Calculated properties

rSCAN run on Mg2Zn2SeTe3 in P-4m2, on the lattice of Cd2Zn2SeTe3 finished: calculated smallest direct gap = 2.018 eV
r2SCANh run on orthorhombic GaAl3N3P in Amm2, No. 38, -1.5% [010] uniaxial strain finished: calculated smallest direct gap = 0.547 eV
GW (G0W0@HSE06) run on ZnGa2GeN4 in I-42m finished: calculated smallest direct gap = 3.406 eV; vs measured: ZnGa2GeN4 (alloy, P63mc): band gap = 3.02 eV
HSE06 run on monoclinic Ag2LaYSe4 in P2/m, No. 10 finished: calculated smallest direct gap = 2.804 eV